Calculated properties

r2SCAN meta-GGA predicts that rock-salt strontium oxide (+1% isotropic strain within the (110) plane) has a mean atomic volume of 18 A^3/atom. Measurements on unstrained SrO (Fm-3m) find a volume of 17.18 Å³/atom (diffraction).

HSE06 hybrid DFT predicts that CrPtGa in P3m1, #156 has a mean atomic volume of 15 A^3/atom.

r2SCAN meta-GGA gives Ba3SrFe2S9 in P3m1, #156 (remark: not the ground state) a mean atomic volume of 26 A^3/atom.

GGA-PBEsol gives Sc2MnCuC in P4/mmm, #123 (remark: not the ground state) a mean atomic volume of 15 A^3/atom.

HSE06+D3 predicts that C7H3F2N in P21/m, #11 (under 1.5 GPa) has a mean atomic volume of 11 A^3/atom. Experimentally, C7H3F2N (P21/m) at ambient pressure has a volume of 11.80 Å³/atom (172 K, diffraction).

PET-MAD-S 1.6+D3(BJ) (machine-learned potential) gives C6H22Br4N2Sn in P-1, #2 (under 1 GPa) a mean atomic volume of 11 A^3/atom.

HSE06 hybrid DFT gives NaInGeS4 in I-4, #82 a mean atomic volume of 27 A^3/atom.

SevenNet-l3i5 (machine-learned potential) gives mercury telluride (HgTe) in P6422, #181 a mean atomic volume of 33 A^3/atom. When HgTe (F-43m) is measured, the volume is 33.50 Å³/atom (diffraction).

optPBE-vdW gives Mn2Fe5Pt3 in P2/m, #10 (remark: doubtful) a mean atomic volume of 14 A^3/atom.

Stillinger-Weber (force field) gives ordered ZnS0.5Se0.5 in R3m, #160 a mean atomic volume of 21 A^3/atom.

r2SCAN meta-GGA gives Ag2Al3 in P-3m1 a mean atomic volume of 18 A^3/atom.

HSE06 hybrid DFT gives chalcopyrite silver gallium selenide (under 4 GPa) a mean atomic volume of 24 A^3/atom. Experiment gives AgGaSe2 (I-42d) at ambient pressure a volume of 24.42 Å³/atom (diffraction).